First-principles data

Crystal  Space group  System  Functional  Computed bandgap [eV]  experimental value
ZnHgGeS₄  P-42c  -  HSE06  2.45  -
Al₂Be₃Ni  Cmcm  -  PBEsol  0.00  -
BeNi₂V  Fm-3m  NSP calculation  r2SCAN  0.00  -
thiospinel Ni₂CuS₄  -  -  r2SCAN+rVV10  0.00  -
tantalum oxytrifluoride  I-43m  -  r2SCAN+D4  5.18  -
AlMnIr₂  Cmcm  -  r2SCAN  0.00  -
BaZnSb2  Imm2  -  r2SCAN  0.00  -
BiCsO₃  P-31c  -  r2SCAN  1.59  -
PdBaRbS₇  Cm  -  r2SCAN+rVV10  1.17  -
NiSiP₄  P2₁/c  -  r2SCAN  0.00  -
K2NiF4-type MgRb₂F₄  I4/mmm  -  DD-r2SCANH with spin-orbit coupling  12.22  -
Gd2Y3P4  C2/m  -  PBE  0.00  -
CoLi₂Br₂Cl₂  Cmmm  -  HSE06  3.66  -
copper hydroxyfluoride  P2₁/c  -  r2SCANh  2.68  -
ZrCuKSe₃  Cmcm  -  HSE06  0.98  band gap 0.9 eV (powder, diffuse reflectance)
CuY₂LiSe₄  P3m1  -  HSE06  2.28  -
IrSbP  P2₁/c  -  HSE06  1.46  -
mercury sulfide  Pnma  -  DD-RSH-CAM with spin-orbit coupling  2.69  HgS (hexagonal, P3121): band gap 2.0 eV (300 K)
LiBe₂BO₃F₂  C2  -  HSE06  7.47  -
AlIn₂P₃  I-4m2  -  HSE06  2.12  -
SnPbF₆  R-3  -  HSE06  6.72  -
SnCdS₂  R-3m  -  HSE06 with spin-orbit coupling  0.82  -
CuFeF6  R-3  -  HSE06  3.00  -
rocksalt potassium hydride  -  -  DD-RSH-CAM  6.47  -